Relaxed structures from a DFT study of Ge on Zn's site in ZnTe (F-43m)

They can include metastable forms and reference structures, such as a clean host or a free molecule. Learned potentials proposed many of the starting structures, and made any amorphous part.

A periodic cell (GeTe27Zn26), relaxed in r2SCAN+rVV10 with forces of up to 0.18 eV/Å left:
54
Lattice="9.1221 0 -9.1221 0 9.1221 -9.1221 9.1221 9.1221 0" pbc="T T T"
Zn 12.055 12.06 -18.136
Zn 15.129 15.146 -18.125
Te 10.436 10.446 -16.916
Te 13.62 13.606 -16.685
Te 16.643 16.686 -16.593
Zn 12.06 9.235 -15.293
Zn 9.22 12.062 -15.296
Zn 15.22 12.178 -15.167
Zn 12.185 15.211 -15.168
Zn 9.163 6.096 -15.135
Te 10.675 7.643 -13.657
Te 13.634 10.658 -13.718
Te 10.667 13.611 -13.728
Te 7.641 10.691 -13.644
Te 16.735 13.683 -13.642
Te 13.708 16.726 -13.641
Zn 15.172 9.247 -12.18
Zn 9.227 15.151 -12.218
Zn 9.189 3.093 -12.137
Zn 6.111 6.1 -12.114
Zn 12.186 6.128 -12.122
Zn 9.132 9.141 -12.137
Zn 6.107 12.208 -12.123
Zn 12.185 12.179 -12.133
Te 10.753 16.692 -10.699
Te 10.69 4.579 -10.591
Te 7.624 7.617 -10.604
Te 13.724 7.636 -10.592
Te 4.587 10.69 -10.59
Te 10.659 10.654 -10.613
Te 16.736 10.709 -10.612
Te 7.636 13.727 -10.593
Te 13.706 13.684 -10.611
Zn 3.092 6.097 -9.063
Zn 9.137 6.089 -9.091
Zn 6.092 9.142 -9.097
Zn 12.173 9.146 -9.08
Zn 9.142 12.179 -9.087
Zn 6.09 3.095 -9.037
Te 4.574 7.643 -7.553
Te 10.662 7.604 -7.569
Te 7.617 10.654 -7.57
Te 13.685 10.669 -7.558
Te 10.654 13.71 -7.573
Te 7.639 4.578 -7.538
Zn 9.152 9.145 -6.058
Zn 6.064 0.081 -5.986
Zn 3.061 3.095 -6.043
Zn 6.11 6.128 -6.043
Te 4.586 4.6 -4.522
Te 7.639 7.638 -4.506
Te 10.669 10.668 -4.541
Zn 3.119 0.08 -3.039
Ge 8.08 8.023 -1.02
